We ran PBE on SrCo3Ru3As4 [P-6m2] and found that its G-modulus is 88 GPa and its E is 225 GPa.
When γ-vanadium dihydride is calculated with PBE, the G-modulus is 93 GPa and the E is 236 GPa.
We ran r²SCAN+rVV10 on SbO2F [Pnma] and found that its G-modulus is 35.1 GPa and its E is 88.1 GPa.
We ran r²SCAN on LiPt6B [R-3] and found that its G-modulus is 32 GPa and its E is 92 GPa.
When AgIn3SnP4 [R3m] is calculated with r²SCAN+rVV10, the G-modulus is 28 GPa and the E is 73 GPa.
When Y2NbBe4S [R3m] is calculated with r²SCAN, the G-modulus is 65 GPa and the E is 161 GPa.
When cubic trivanadium silicide is calculated with PBE, the G-modulus is 50.3 GPa and the E is 139 GPa. Experimentally, it has a Young's modulus of 213 GPa (ultrasonic).
We ran r²SCAN+rVV10 on silver indium sulfide [R-3m] and found that its G-modulus is 26 GPa and its E is 70 GPa.
We ran r²SCAN on NaIn2AlF6 [Fm-3m] and found that its G-modulus is 11.6 GPa and its E is 32 GPa.
We ran r²SCAN on LaAl2Ge2 [P-3m1] and found that its G-modulus is 39 GPa and its E is 99 GPa.
When CmTa4C5 [C2/m] is calculated with r²SCAN, the G-modulus is 178.8 GPa and the E is 436 GPa.
When BaMn2Sb2 [I4/mmm] is calculated with r²SCAN, the G-modulus is 21 GPa and the E is 53 GPa.
When Pa [I4/mmm] is calculated with r²SCAN, the G-modulus is 47 GPa and the E is 121 GPa.
When ScOs [Pm-3m] is calculated with r²SCAN, the G-modulus is 58 GPa and the E is 158 GPa.
We ran r²SCAN on Na4ReN3 [Cc] and found that its G-modulus is 19 GPa and its E is 50 GPa.
We ran r²SCAN on inverse perovskite Sc3AlC and found that its G-modulus is 90 GPa and its E is 211 GPa.